DFT results

In experiments on DyPd2Sn (Fm-3m), a = 6.72 Å (diffraction).
Task: estimate the DFT (PBEsol) result for cubic DyPd2Sn (space group Fm-3m).
Answer: lattice constant a 6.690 Å, density 10.96 g/cm³, mean distance to the nearest neighbour 2.897 Å and shortest distance between two atoms 2.897 Å

Q: What does HSE06 hybrid DFT give for the (100) surface of TaW3 (space group Immm) (9.5 Å film)?
A: The calculated band gap is 0.00 eV.